Bi₂YInO₆ (bismuth yttrium indium oxide) (space group Pc), (001) biaxial strain, ε = +1.2% by DFT-PBEsol (remark: doubtful) → me* 0.67 mₑ
Fe-Pt compound FePt₃ (space group I4/mmm), (001) biaxial strain, ε = +0.75% by PET-OMat-S (machine-learned potential) → V/N 15.0 Å³/atom [expt.: unstrained FePt3 (Pm-3m): volume 14.42 Å³/atom (diffraction)]
F₁₀Ga₂GePb (space group C2) by PBEsol+D3(BJ) → me* 0.62 mₑ
AsSb₂Te₄ (space group R3̄m) by hybrid DFT (HSE06) → DOS within ~0.2 eV of EF 0.445 states/eV per atom
phi-AgIn₂ (space group I4/mcm), +1.5% [001] uniaxial strain by DFT-PBEsol → V/N 21.7 Å³/atom [expt.: unstrained AgIn2 (I4/mcm): volume 22.17 Å³/atom (diffraction)]
Hf₂InSi₂ (hafnium indium silicide) (space group Immm) by PET-OMat-S (machine-learned potential) → enthalpy of formation -0.37 eV/atom
ordered SrTe₀.₇₅S₀.₂₅ (space group Pm3̄m), +1% [001] uniaxial strain by DFT (LDA) → V/N 33.0 Å³/atom
NaTaO3 (space group Fd-3m) by DFT (r2SCAN) → unit-cell parameter a 10.41 Å, crystallographic density Dx 5.924 g/cm^3, average nearest-neighbor distance 2.109 Å [expt.: NaTaO3 (Pnma): density 7.127 g/cm³ (single crystal)]
C2H4N2S2 (space group P21/c), at 4 GPa by r2SCAN+D4 → computed minimum direct energy gap 2.414 eV
Mo-Pt compound Mo₃Pt₅ (space group Pbam) by DFT-PBEsol → V/N 15.0 Å³/atom
Y-Ag-Ga compound YAg₂Ga₂ (space group I4/mmm) by DFT-PBEsol → softest optical mode frequency at q = 0 (negative if unstable) 70.46 cm^-1
MnAl₆Ge₂ (manganese aluminum germanide) (space group P6̄2m) by DFT (r2SCAN) → computed band gap 0.00 eV
Al₄GeO₁₀Zr (space group Amm2) by DFT (r2SCAN) → enthalpy of formation -3.08 eV/atom
Fe-Co-Al compound Fe₂Co₃Al (space group P3̄m1) by DFT-PBEsol → magnetic moment per atom 1.59 μ_B/atom
BaSr3O8 (space group Fmmm), -1% uniaxial strain along [001] by evGW0@PBEsol → computed band gap 5.22 eV
Na₃VTe₄ (sodium vanadium telluride) (space group I4̄3m) by hybrid DFT (HSE06) → crystallographic density Dx 4.228 g/cm^3, average nearest-neighbor distance 2.774 Å, unit-cell parameter a 7.911 Å, average distance from the Na site to its 4 nearest neighbors 3.237 Å
Al₆As₃GaP₄ (space group R3m), biaxially strained by +1.6% in the (0001) plane, cell otherwise fixed by DFT (r2SCAN) → orientationally averaged effective hole mass (harmonic average) 0.313 mₑ, E_strained − E_unstrained 6.910 meV/atom, ⟨σ∥⟩ (tension positive) 3.149 GPa
BrCl₃Cs₂Ge (space group I4mm) by G0W0+BSE → n_BSE(589 nm) 2.041
CaTiF₅ (calcium titanium fluoride) (space group Immm) by DFT-PBEsol (remark: not the ground state; doubtful: it relaxed to a cell whose proportions differ from the given one's by over 8%) → highest spin moment of any atom 0.625 Bohr magnetons
ordered Mo₀.₇₅W₀.₂₅O₃ (space group Cm), (001) biaxial strain, ε = +3% by GW (G₀W₀@HSE06) → computed minimum direct energy gap 4.090 eV
Kr (space group P63/mmc) by MS2 → me* 0.54 mₑ [expt.: Kr (solid, Fm-3m): electron mass 0.5 m_e (from Wannier series of methyl iodide impurity, impurity absorption spectra)]
Na₂YScTe₄ (sodium yttrium scandium telluride) (space group P2/m) by N12-SX → computed minimum direct energy gap 1.484 eV, orientationally averaged effective hole mass (harmonic average) 0.308 mₑ
K2OsBr6 (space group Fm-3m), +2% uniaxial strain along [111] by SCAN → magnetic moment per atom 0.22 μ_B/atom
Cl₂GeSeSr₄ (space group P2/m) by DFT (r2SCAN) → computed band gap 0.20 eV
CH₃N₃O₂Se (space group P1̄), biaxially strained by +1.6% in the (010) plane, cell otherwise fixed by optB88-vdW → computed minimum direct energy gap 3.706 eV
Mn-Fe-Co compound Mn₆FeCo₅ (space group Immm) by MACE-MPA-0 (machine-learned potential) → softest optical mode frequency at q = 0 (negative if unstable) 114.2 cm^-1
C₄H₁₀N₂O₄ (space group P2₁/c) by HSE06+D3(BJ) → computed minimum direct energy gap 4.758 eV, orientationally averaged effective hole mass (harmonic average) 2.920 mₑ
copper(II) molybdate (CuMoO₄) (space group P2/c) by AM05 → DOS within ~0.4 eV of EF 0.546 states/eV per atom, highest spin moment of any atom 0.000 Bohr magnetons
MnSb₄Se₇ (space group C2/m), spin spiral with a rotation angle of 120° by DFT (LDA) → highest spin moment of any atom 4.262 Bohr magnetons
Au4SeS (space group R-3m) by DFT-PBEsol → DOS within ~0.4 eV of EF 0.509 states/eV per atom
In₂GaAs₃ (indium gallium arsenide) (space group C2/m), under 1 GPa by PET-MAD-S 1.6 (machine-learned potential) → V/N 22.1 Å³/atom
GeMoSi₂Ti₄ (space group Cmcm) by DFT-PBEsol → DOS within ~0.4 eV of EF 0.700 states/eV per atom, Hill shear modulus 69.58 GPa, E_VRH 182.7 GPa, maximum zone-centre vibrational frequency of the computational cell 365.2 cm^-1, relative energy vs. Imm2 ordering -48.26 meV/atom, Poisson's ratio from the Hill-averaged bulk and shear moduli 0.313